Calculated properties

[SOGGA11] PbH3BrClF (space group Pnma, #62), external pressure of 4 GPa: hole effective mass m_h* harmonically averaged over directions = 0.991 m0
[rVV10] Pt2NiPdO8 (space group P-1, #2): lowest optical phonon frequency at Γ (imaginary shown as negative) = 120.8 cm-1
[HSE] AlB4Sb3As2 (space group R3m) (remark: doubtful: it includes the strain energy of another functional's geometry): formation enthalpy = 0.27 eV per atom
[HSE] Pd6Si (space group P4/mmm), at 4 GPa: theoretical bandgap = 0.00 eV
[PBEsol+SOC] Ca3CoO6 (space group Fm-3m, #225): maximum local spin moment = 1.345 μ_B, maximum absolute local orbital moment = 0.057 μ_B
[MGGAC] AuPTe (space group Cm, #8), ε = +2.4% along [010], all other strain components zero (remark: doubtful): mean Fermi velocity ⟨v_F⟩ = 6.645 10⁵ m/s
[MS-B86bl] Pt2Ni3CoAl6 (space group Amm2, #38): density of states within about 0.4 eV of the Fermi energy = 0.402 states/eV per atom, spin polarization ratio near the Fermi energy = -7.60 %, maximum local spin moment = 0.974 μ_B
[HSE] Mg3Cd2HgTe6 (space group Cm, #8), ε = +3% along [100], all other strain components zero: theoretical bandgap = 1.66 eV
[SOGGA11] BaCa3Rh6Cu2 (space group R3m, #160), -2.4% uniaxial deformation along [0001]: theoretical bandgap = 0.00 eV
[BEEF-vdW] Au3Cd (space group I4/mmm, #139): cell volume per atom = 19.3 A^3/atom; vs measured: Au3Cd (P4/mmm): volume = 17.46 Å³/atom (diffraction)
[TM] MgHg3S2Se2 (space group R-3m, #166): density of states within about 0.2 eV of the Fermi energy = 0.393 states/eV per atom
[GFN1-xTB (tight binding)] ZrNbS4 (space group P2/m) (remark: doubtful: it relaxed to a cell whose proportions differ from the given one's by over 8%; without LO-TO splitting): highest optical phonon frequency at Γ = 298 cm-1
[HSE06+BSE] berndtite (SnS2) (space group P-3m1, #164): binding energy E_b of the lowest-energy direct exciton = 0.434 eV
[MACE-MPA-0 (machine-learned potential)] Os2Co3Ge (space group P-3m1, #164): lowest optical phonon frequency at Γ (imaginary shown as negative) = -105.1 cm-1
[GGA-PBEsol] AuSn (space group Pm-3m, #221): transverse elastic wave velocity in the polycrystal = 0.679 km s⁻¹, Debye temperature from elastic constants = 83.43 K
[DFT-LDA] Pd4Ir4Si3Ge (space group I4mm, #107): density of states within about 0.4 eV of the Fermi energy = 0.551 states/eV per atom
[HSE] Co3PdNi2 (space group P2/m, #10): cell volume per atom = 12.6 A^3/atom
[GGA-PBEsol] LaAu (space group P6_3/mmc, #194): density of states within about 0.2 eV of the Fermi energy = 1.059 states/eV per atom, mean Fermi velocity ⟨v_F⟩ = 2.432 10⁵ m/s
[GGA-PBEsol] MgZn5S6 (space group C222, #21), in the unit cell of MgCd5S6: theoretical bandgap = 1.39 eV
[PBE+U] Li2FeGaF7 (space group Imma): lattice parameter along the a axis = 7.402 Å, b = 10.46 Å, c-axis length = 7.045 Å
[r²SCAN+D3(BJ)] HfZrTaSe6 (space group P3m1, #156), +1% biaxial strain parallel to (0001): lattice parameter along the a axis = 3.710 Å, c-axis length = 18.51 Å, ρ = 6.959 g/cm³, mean nearest-neighbour distance = 2.655 Å, shortest Zr–X distance (X in the first shell) = 2.674 Å, first-shell Zr bond distance (max.) = 2.676 Å
[r²SCAN] Hg3SSe2 (space group P3m1), +1% uniaxial strain along [0001]: strain energy = 0.527 meV/atom, uniaxial stress (+ tensile, − compressive) = 0.603 GPa
[GGA-PBEsol] CrCuPd6 (space group P4/mmm, #123) (remark: not the ground state; without LO-TO splitting): highest optical phonon frequency at Γ = 234 cm-1
[r²SCAN] EuZnSbF (space group P4/nmm, #129): net spin moment = 1.74 μ_B/atom
[r²SCAN+D3(BJ)] C5H8S3 (space group C2/c, #15): hole effective mass m_h* harmonically averaged over directions = 2.695 m0
[SevenNet-l3i5 (machine-learned potential)] RuCu4Au4 (space group I4/mmm, #139) (remark: doubtful: it relaxed to a cell whose proportions differ from the given one's by over 8%): cell volume per atom = 15.1 A^3/atom
[GGA-PBEsol] HgPbSe (space group P3m1, #156): cell volume per atom = 28.3 A^3/atom
[MACE-MPA-0 (machine-learned potential)] BaSrHg2P2 (space group P-3m1, #164): lowest optical phonon frequency at Γ (imaginary shown as negative) = 20.25 cm-1
[r²SCAN+D3(BJ)] C6H2Br4 (space group P2_1/c, #14): theoretical bandgap = 3.47 eV
[r²SCAN] Ca2CuInO3S (space group P4/nmm, #129): formation enthalpy = -2.02 eV per atom
[MACE-MPA-0 (machine-learned potential)] Zn2Pb2SSe3 (space group P3m1, #156): formation enthalpy = -0.54 eV per atom
[r²SCAN] AgInSn (space group R3m, #160): density of states within about 0.2 eV of the Fermi energy = 0.447 states/eV per atom, mean Fermi velocity ⟨v_F⟩ = 9.930 10⁵ m/s